LiPt₂Mn (Fm-3m, cubic)
functional: MS-B86bl
remark: not the ground state
density of states within about 0.2 eV of the Fermi energy: 0.372 states/eV per atom
average electron speed at the Fermi level: 5.554 10⁵ m/s
spin polarization P close to the Fermi level: 25.72 %
highest spin magnetic moment among all atomic sites: 3.842 Bohr magnetons

magnesium metagermanate ilmenite
functional: r²SCAN+rVV10
direction-averaged hole mass mh (harmonic mean): 1.922 m0

Ni₂LaO₄ (I4₁/a, tetragonal)
functional: GGA-PBEsol
ΔEf: -1.85 eV per atom

Ga₂In₃AsSb₄ (R3m, rhombohedral), biaxially strained by +1% in the (0001) plane
functional: r²SCAN
lattice constant a: 4.499 Å
lattice parameter c: 54.38 Å
D_calc: 5.465 g/cm^3
average nearest-neighbour interatomic distance: 2.679 Å
shortest As–neighbor distance in the first coordination shell: 2.465 Å
longest As bond length in the first coordination shell: 2.719 Å

Ir₄NbMg₃ (P4/mmm, tetragonal)
functional: LDA
density of states within about 0.4 eV of the Fermi energy: 0.271 states/eV per atom

KHoSe₂ (R-3m, rhombohedral)
functional: GGA-PBEsol
ΔEf: -1.69 eV per atom

FePdOTe (Pmmn, orthorhombic), moments aligned ↑↑↓↓
functional: r²SCAN
density of states within about 0.4 eV of the Fermi energy: 0.477 states/eV per atom
highest spin magnetic moment among all atomic sites: 3.538 Bohr magnetons

GaIn₂LiI₄ (P2/m, monoclinic)
functional: PET-OMat-S (machine-learned potential)
shear modulus (VRH average): 6.93 GPa
modulus of elasticity (Hill average): 18.04 GPa
polycrystalline Poisson's ratio ν (Hill average): 0.301
longitudinal sound velocity vl (polycrystalline): 2.332 km s⁻¹
vt (polycrystal): 1.243 km s⁻¹
θD from the mean sound velocity: 123.3 K

C₂₀H₁₀N₂ (P-1, triclinic), pressurized to 6 GPa
functional: r²SCAN+D3(BJ)
lattice constant a: 3.429 Å
unit-cell parameter b: 11.76 Å
lattice parameter c: 12.85 Å
D_calc: 1.795 g/cm^3
average nearest-neighbour interatomic distance: 1.166 Å
shortest C–neighbor distance in the first coordination shell: 1.073 Å
lab value: C20H10N2 (P-1): a = 3.79, b = 12.861, c = 13.503 Å (100 K, X-ray diffraction, on the paper's own axes)

SnAuAg₂ (P4/mmm, tetragonal), with the lattice vectors of Cu₂AuSn
functional: WC
density of states within about 0.2 eV of the Fermi energy: 0.268 states/eV per atom
average electron speed at the Fermi level: 11.56 10⁵ m/s

AlHgZr₂ (P4/mmm, tetragonal)
functional: GGA-PBEsol
ΔEf: -0.41 eV per atom

LaB₄C₄ (P-6m2, hexagonal), biaxially strained by +1.2% in the (0001) plane
functional: GGA-PBEsol
volume: 13.1 Å³ per atom

C₁₆H₄I₄N₄ (P-1, triclinic), pressurized to 1.5 GPa
functional: rVV10
remark: doubtful
CBM effective mass: 2.81 m0

Rb₄Te₃Se (Pm, monoclinic), biaxially strained by -3% in the (001) plane
functional: PET-OMAD-S+D3(BJ) (machine-learned potential)
ΔE vs. the undeformed cell: 8.869 meV atom⁻¹
average in-plane stress (tensile positive): -1.568 GPa

Cd₄MgSSe₄ (R3m, rhombohedral)
functional: HSE
theoretical lowest direct bandgap: 1.801 eV

CuMg₂ (Fm-3m, cubic)
functional: vdW-DF2
density of states within about 0.2 eV of the Fermi energy: 0.464 states/eV per atom
average electron speed at the Fermi level: 9.420 10⁵ m/s
structural energy difference relative to the P-3m1 form: -142.9 meV atom⁻¹